Formula  Space group  System  Functional  Remark  Result  expt.
NbPt₄  No. 87  -  PET-OMAD-S (machine-learned potential)  -  mean atomic volume 15.3 Å³/atom  -
RuRh2Pt  I-4m2  +1% uniaxial strain along [001]  r2SCAN  -  mean atomic volume 14.1 Å³/atom  -
Ba₂ZnH₆  No. 164  +1.2% (0001) biaxial strain  r2SCAN  -  mean atomic volume 13.6 Å³/atom  -
AgSnBi  F-43m  -  r2SCAN  -  lowest zone-center optical phonon frequency (negative if imaginary) 40.03 cm^-1  -
In₂Te  No. 166  -  HSE06  -  density of states within about 0.2 eV of the Fermi energy 0.294 states/eV per atom  -
TaZrB₄  No. 191  -  PET-OMAD-S (machine-learned potential)  -  formation energy per atom -0.92 eV atom⁻¹  -
SnPb₃C₂Ge₂  No. 25  +1.6% (001) biaxial strain  PBEsol  -  lowest zone-center optical phonon frequency (negative if imaginary) 28.48 cm^-1  -
Bi2PbSnO6  R-3  -  PBEsol  -  computed smallest direct gap 1.698 eV  -
delafossite ScCuO2  R-3m  -  PET-MAD-S 1.6 (machine-learned potential)  -  average κ_L at 300 K 23.96 W/m-K; lattice thermal conductivity perpendicular to the c axis at 300 K 17.71 W/m-K; c-axis lattice thermal conductivity at 300 K 36.47 W/m-K; average κ_L at 300 K (isotopically pure) 24.43 W/m-K  -
NaBi2TaO6  R3  +3% biaxial strain in the (10-10) plane, other dimensions held  PBEsol  -  ε_s 29.0  -
RbSnInBr₆  No. 149  -  PBEsol  -  elastic stiffness c44 4.95 GPa; Γ-point frequency of the computational cell's topmost phonon branch 177.6 cm^-1; Hill-averaged Poisson ratio 0.368; longitudinal sound velocity v_l (polycrystalline) 1.986 km s⁻¹; shear sound speed (polycrystalline) 0.907 km s⁻¹; elastic Debye temperature θ_D 90.28 K  -
Mg₂SSe  No. 122  -2% (001) biaxial strain  PBEsol  -  mean atomic volume 24.0 Å³/atom  -
ScMoSnN  No. 187  -  SevenNet-0 (machine-learned potential)  -  mean atomic volume 15.4 Å³/atom  -
ZrIn₂Al  No. 139  same cell size and shape as ZrIn₂Ga  PBEsol  -  in-plane ρλ product 17.59 10⁻¹⁶ Ω m²; (ρλ)_c 18.87 10⁻¹⁶ Ω m²  -
aluminum niobate  No. 30  -  HSE06  -  computed band gap 4.66 eV  -
C₃IN  No. 11  at 1.5 GPa  rVV10  without LO-TO splitting  highest phonon wavenumber at q = 0 (without LO–TO splitting) 2236 cm^-1  -
HgZn3Te4  Amm2  -  HSE06  -  mean atomic volume 30.5 Å³/atom  -
yttrium orthoaluminate  No. 74  -2% [100] uniaxial strain  SCAN+rVV10  -  strain energy 5.156 meV per atom; uniaxial stress σ (positive in tension) -7.766 GPa  -
Y₂TeSe  No. 160  -1.5% [112̄0] uniaxial strain  r2SCAN  doubtful  ⟨v_F⟩ 2.937 10⁵ m/s  -
Co₂PdNi₂  No. 12  -  r2SCAN  -  formation energy per atom 0.03 eV atom⁻¹  -
hafnium oxide  No. 31  shear strain of +1.12% between the [100] and [010] directions  evGW0@PBEsol  -  computed smallest direct gap 6.116 eV  unstrained HfO2 (monoclinic, P21/c): smallest direct gap 5.61 eV (powder, 300 K, diffuse reflectance)
Nb₂AsP  No. 44  -  PBEsol  -  mean atomic volume 16.3 Å³/atom  -
trirutile MgBi₂O₆  -  +1% (001) biaxial strain  HSE06  -  mean atomic volume 12.7 Å³/atom  -
InAlSb₂  No. 115  +1.6% (001) biaxial strain  HSE06  without LO-TO splitting  highest phonon wavenumber at q = 0 (without LO–TO splitting) 317 cm^-1  -
MoP  P-6m2  -2% biaxial strain in the (11-20) plane  PBEsol  -  resistivity ρ at 300 K 9.7 uOhm cm  -
VSnSSe3  Cm  -  HSE06+D3(BJ)  -  density of states within about 0.2 eV of the Fermi energy 0.072 states/eV per atom; spin polarization ratio near the Fermi energy 75.40 %; largest single-site spin moment (m_max) 1.260 μB  -
titanium monoselenide  No. 187  -  PBEsol  -  lowest zone-center optical phonon frequency (negative if imaginary) 272.3 cm^-1  -
BaZrP₂  No. 166  -  PET-OMat-S (machine-learned potential)  -  formation energy per atom -1.14 eV atom⁻¹  -
PtRu₃  No. 221  -  HSE06  -  computed band gap 0.00 eV  -
In₂Ga₂S₃Se  No. 156  -  PBEsol+D3(BJ)  -  mean atomic volume 23.1 Å³/atom  -
RbNaLi₂Te₂  No. 99  -  WC  -  CBM effective mass 0.24 m_e  -
Sr₅CaGe₂O₂  No. 139  -  r2SCAN+rVV10  doubtful: the cell and its end members may not have kept one structure  mixing energy relative to Ca₃GeO and Sr₃GeO in the Pm3̄m structure 11.86 meV per atom  -